First-principles data

At the evGW0@r2SCAN level, Ga₂AlN₃ (gallium aluminum nitride) [P3m1, No. 156] (+2% biaxial strain in the (0001) plane, other dimensions held) shows a calculated minimum direct band gap of 3.923 eV. Experiment gives Ga2AlN3 (alloy, P63mc) a band gap of 4.09 eV (film, photoluminescence peak).

According to PET-OMat-S (machine-learned potential), CuPd₄In intermetallic [Cmmm, No. 65] (remark: without LO-TO splitting) has a top zone-centre optical mode of 198 cm-1.

According to EAM (force field), Co₂NiAg₃ intermetallic [P3m1, No. 156] has a K_0 of 134 GPa.

At the HSE12s level, Au₂ZnGa₃ intermetallic [Pn-3m, No. 224] (remark: doubtful) shows a D(E) averaged from about 0.4 eV below to about 0.4 eV above E_F of 0.310 states/eV per atom.

According to vdW-DF3-opt1, C₁₂H₁₀Br₂ZnN₂O₄ [P-1, No. 2] has a calculated minimum direct band gap of 2.098 eV.

According to r2SCAN+rVV10, C₆H₁₈Cr₂N₁₂ [R-3, No. 148] (+1.6% uniaxial strain along [1-100], other dimensions held) has an average nearest-neighbor distance ⟨d_NN⟩ of 1.122 Å, a d_min(C–first shell) of 1.164 Å and a maximum distance from C to its first-shell neighbors of 1.164 Å.

At the MS2 level, As [Pm-3m] shows a D(E) averaged from about 0.4 eV below to about 0.4 eV above E_F of 0.304 states/eV per atom.

At the PET-MAD-S 1.6 (machine-learned potential) level, ZnCu₂GeS₄ [Aem2, No. 39] shows a shear sound speed (polycrystalline) of 2.711 km/s and a θ_D from elastic constants of 341.0 K. In the lab, ZnCu2GeS4 (I-42m) shows a Debye temperature of 340 K (polycrystal, from elastic constants, from ultrasonic pulse-echo speeds of sound).

According to MACE-MPA-0 (machine-learned potential), Co₂In₂Cu intermetallic [R3m, No. 160] (remark: without LO-TO splitting) has a top zone-centre optical mode of 207 cm-1.

At the GGA-PBEsol level, Au₆CdBi intermetallic [Pmm2, No. 25] shows a K_0 of 125 GPa.

According to GGA-PBEsol, Ruddlesden-Popper Zr₃Ba₄S₁₀ [I4/mmm, No. 139] has an average volume per atom of 25.6 A^3/atom.

According to DD-r2SCANH, InAlGa₄Sc₂O₁₂ [C2, No. 5] (-2% uniaxial strain along [100]) has a calculated bandgap of 5.54 eV.

According to BLYP, Ru₄CuAl₅ intermetallic [P4/mmm, No. 123] has a D(E) averaged from about 0.2 eV below to about 0.2 eV above E_F of 0.595 states/eV per atom.

At the rVV10 level, VO₂ (vanadium oxide) [Fmm2, No. 42] shows a calculated bandgap of 0.00 eV. In experiments on VO2 (monoclinic, P21/c), the band gap is 0.7 eV (low-temperature semiconducting phase).

At the PBEsol+DMFT level, VGe₂ (vanadium germanide) [Fddd, No. 70] shows a maximum dynamically screened moment of a d shell in the paramagnetic state of 0.339 μ_B, a largest equal-time local magnetic moment of any d shell of 1.919 μ_B and a mass enhancement m*/m of 1.312.

At the HSE level, Mo₅Rh₃Ni₂ intermetallic [Cm, No. 8] (at 10 GPa) shows a calculated bandgap of 0.00 eV.

At the GGA-PBEsol level, Cd3Sn2Se2Te3 [C2/m] shows a heat of formation of -0.34 eV/atom.

At the DFT-LDA level, HfVS2Se2 [P-3m1] shows a magnetic moment of 0.10 μ_B/atom.

At the r²SCAN level, Zn₂Pt₂Co₂ZrHf [P-4m2, No. 115] shows a calculated bandgap of 0.00 eV.

According to vdW-DF-cx, Mg₂AgAlTe₄ (magnesium silver aluminum telluride) [I-42m, No. 121] (-1.5% biaxial strain in the (100) plane, other dimensions held) has an effective mass of electrons of 0.16 m_0.

According to WC, Cd7Se5Te2 [R3m] (remark: doubtful: the gap is so narrow that the bands may be crossed or inverted) has a calculated bandgap of 0.05 eV.

At the r²SCAN level, AuY₄AsSe₂ [P2/m, No. 10] (+1.6% uniaxial strain along [010]) shows a D(E) averaged from about 0.2 eV below to about 0.2 eV above E_F of 0.552 states/eV per atom, an elastic strain energy of 1.663 meV per atom and a σ (uniaxial, tension positive) of 1.380 GPa.

According to TASK, InScB2N4 [I-42m] (remark: doubtful) has a hole effective mass m_h* harmonically averaged over directions of 1.528 m_0.

At the SevenNet-l3i5 (machine-learned potential) level, IrBaSiO₆ [P312, No. 149] (remark: without LO-TO splitting) shows a top zone-centre optical mode of 698 cm-1.